First-principles data

With DFT-LDA, we obtain for cubic dysprosium oxide an average volume per atom of 14.3 Å3/atom. Experimentally, Dy2O3 (Ia-3) has a volume of 15.01 Å³/atom (diffraction). Calculations on CdIn₂S₄ (cadmium indium sulfide) [#227] (geometry optimized with r2SCAN) with QSGW yield a theoretical minimum direct band gap of 2.91 eV. As measured, CdIn2S4 (Fd-3m) has a smallest direct gap of 2.47 eV (300 K, photovoltaic effect). With PBE+D3, we obtain for C40 niobium disilicide [#180] a cell parameter a of 4.750 angstrom and a cell parameter along the c axis of 6.548 angstrom. In experiments on it, a = 4.795 Å (hexagonal). With CAM-B3LYP, we obtain for LaCuOS (lanthanum copper oxysulfide) [#129] (geometry optimized with r2SCAN) a theoretical minimum direct band gap of 5.81 eV. Measurements on it find a band gap of 3.1 eV (ZrCuSiAs type, direct).